Calculated properties

La$_6$As$_5$Te [C2/m, no. 12], (10-1) facet, outermost layer La, subsurface La$_4$As$_5$Te / r2SCAN+rVV10 / work function φ 3.20 eV
Bi3O5 [C2/m], (110) surface, ending in O over Bi / DFT-r2SCAN / work function φ 5.30 eV
Ti3P-type Nb$_3$Si [P4$_2$/n, no. 86], (110) facet, outermost layer Nb, subsurface Nb, Nb and Si / DFT-r2SCAN / work function φ 3.66 eV
FeAg$_2$F$_6$ [C2/m, no. 12], (110) facet, outermost layer Ag, subsurface 2 F / DFT-r2SCAN / work function φ 6.32 eV
Y2Ru2In [Immm], (011) surface, ending in In over YRu / DFT-r2SCAN / work function φ 4.09 eV
Al$_{20}$V$_2$Y [Fd-3m, no. 227], (110) facet, outermost layer 5 Al, subsurface 2 Al / DFT-r2SCAN / work function φ 4.09 eV
Zn$_4$P$_6$N$_{12}$Se [I-43m, no. 217], (100) facet, outermost layer 2 N, subsurface P$_4$Se / DFT-r2SCAN / work function φ 6.51 eV
AlY$_5$ [P4/mmm, no. 123], (100) facet, outermost layer Y$_2$Al, subsurface 3 Y / DFT-r2SCAN / work function φ 3.13 eV
Sc8C4N [R-3m], (10-11) surface, ending in half a plane of Sc over C2N, 4 Sc and 2 C / DFT-r2SCAN / work function φ 3.15 eV
EuRhGe3 [I4mm], (101) surface, ending in Eu over Ge / DFT-r2SCAN / work function φ 2.49 eV
Cu$_4$Si [I4/m, no. 87], (110) facet, outermost layer Cu, subsurface Si / DFT-r2SCAN / work function φ 4.16 eV
La$_3$Se$_4$ [I-43d, no. 220], (211) facet, outermost layer Se, subsurface Se and La / r2SCAN+rVV10 / work function φ 3.86 eV
GaNbHfC [P-3m1, no. 164], (10-11) facet, outermost layer half a plane of C, subsurface Ga / DFT-r2SCAN / work function φ 4.23 eV
ordered VW$_{0.25}$Mo$_{0.75}$ [Pmmm, no. 47], (010) facet, outermost layer V$_2$WMo, subsurface V$_2$Mo$_2$ / DFT-r2SCAN / work function φ 4.76 eV
Hf4C3N [R-3m], (10-11) surface, ending in Hf over C, Hf, C, Hf and C / DFT-r2SCAN / work function φ 4.32 eV
SrAl4 [I4/mmm], (001) surface, ending in Sr over Al / DFT-r2SCAN / work function φ 2.23 eV [measured: SrAl4 (body-centred tetragonal, I4/mmm): work function 3.05 eV (film, (001) face, UPS secondary electron cutoff)]
In$_8$IrSr$_2$ [P4/mmm, no. 123], (101) facet, outermost layer In, subsurface In and Sr / DFT-r2SCAN / work function φ 3.54 eV
ordered Ba$_{0.5}$Sr$_{0.5}$Ag [Amm2, no. 38], (011) facet, outermost layer half a plane of Sr, subsurface Ag / DFT-r2SCAN / work function φ 2.75 eV
Nb$_3$TiN$_4$ [Pm-3m, no. 221], (111) facet, outermost layer TiNb$_3$, subsurface 4 N / DFT-r2SCAN / work function φ 4.87 eV
AgF [P63/mmc], (10-10) surface, ending in Ag over 2 F / DFT-r2SCAN / work function φ 5.33 eV
YCu2Ge2 [I4/mmm], (001) surface, ending in Y over Ge / DFT-r2SCAN / work function φ 2.40 eV
InPtTb [P-62m, no. 189], (0001) facet, outermost layer Tb$_3$Pt, subsurface Pt$_2$In$_3$ / DFT-r2SCAN / work function φ 3.03 eV
Sc3PtSi3 [Pnma], (001) surface, ending in Si over Sc / DFT-r2SCAN / work function φ 3.62 eV
La$_5$Si$_4$ [P4$_1$2$_1$2, no. 92], (110) facet, outermost layer half a plane of La, subsurface 2 Si / DFT-r2SCAN / work function φ 2.56 eV
Ca2PdGe3 [P6/mmm], (10-10) surface, ending in half a plane of Ca over PdGe / DFT-r2SCAN / work function φ 2.52 eV
BiLuO$_2$ [R-3m, no. 166], (0001) facet, outermost layer O, subsurface Lu / DFT-r2SCAN / work function φ 7.02 eV
Th3Si2 [P4/mbm], (201) surface, ending in Si over Th / DFT-r2SCAN / work function φ 3.30 eV
RhZn5 [Immm], (011) surface, ending in Zn over Zn and Zn / DFT-r2SCAN / work function φ 4.33 eV
ordered Fe$_3$Ga$_{0.5}$Al$_{0.5}$ [P4/mmm, no. 123], (112) facet, outermost layer Fe$_6$GaAl, subsurface Fe$_6$GaAl / DFT-r2SCAN / work function φ 4.75 eV
Cu2GeSeS2 [Imm2], (101) surface, ending in SeS2 over Ge / DFT-r2SCAN / work function φ 6.12 eV
Al$_4$AuCaGe$_2$ [R-3m, no. 166], (10-11) facet, outermost layer half a plane of Ca, subsurface Al / DFT-r2SCAN / work function φ 3.68 eV
Sr2AuGa7 [P4mm], (001) surface, ending in half a plane of Sr over Ga / DFT-r2SCAN / work function φ 2.45 eV